Computed values

A sheet of H2FeO2 (+0.5% biaxial strain in its plane) was studied in DFT (PBEsol), where its largest spin moment on one atom equals 3.610 μB, its energy relative to the unstrained cell equals 0.006 meV/atom and its mean in-plane stress, positive in tension equals 0.318 N/m.

Co6WNb [P-6m2, hexagonal] (AFM, alternating (0001) planes) was studied in DFT (PBE), where its largest spin moment on one atom equals 0.001 μB and its energy relative to the ferromagnetic start equals 1.03 meV per Co atom.

MnLu2BaF10 [I4/mmm, tetragonal] was studied in PBE+U, where its largest spin moment on one atom equals 4.690 μB.

Within HSEsol, a sheet of VS2 is found to have a largest spin moment on one atom of 1.121 μB.

CoF2 [P42/mnm] (-0.8% biaxial strain in the (001) plane) was studied in DFT-LDA, where its largest spin moment on one atom equals 2.641 μB. In the lab, unstrained CoF2 (rutile, P42/mnm) shows an ordered moment of 2.57 μB (powder, for Co, neutron diffraction).

Within PBE+U, Gd4IrGa12 [Im-3m] is found to have a largest spin moment on one atom of 6.930 μB.

inverse Heusler AlCoMn2 (+2.4% (001) biaxial strain, out-of-plane dimension fixed) was studied in DFT (PBEsol) (remark: doubtful), where its largest spin moment on one atom equals 2.604 μB, its energy relative to the unstrained cell equals 15.32 meV/atom and its mean in-plane stress, positive in tension equals 8.670 GPa.

Al16Co7Ti6 [Fm-3m, cubic] was studied in DFT (PBE), where its largest spin moment on one atom equals 0.000 μB.

Within DFT-LDA, MgMnTe2 [P-4m2] (+2.4% uniaxial strain along [001]) is found to have a largest spin moment on one atom of 3.989 μB.

InCuGdO4 [I4mm, tetragonal] (P = 4 GPa) was studied in DFT (PBEsol), where its largest spin moment on one atom equals 6.769 μB.

Co3TaLi4O8 [R-3m, rhombohedral] (uniaxial strain ∥ [0001]: -4.5%) was studied in RPBE, where its largest spin moment on one atom equals 2.680 μB.

Within PBE+U, Tl9Ru3Gd2 [Cmcm, orthorhombic] is found to have a largest spin moment on one atom of 6.980 μB.